DFT results

| crystal | symmetry | case | theory | atomic volume [A^3/atom] | lab value |
|---|---|---|---|---|---|
| MgMoN2 | P63/mmc | -1% uniaxial strain along [0001] | vdW-DF-C09 | 9.6 | unstrained MgMoN2 (P63/mmc): volume = 9.68 Å³/atom (298 K, diffraction) |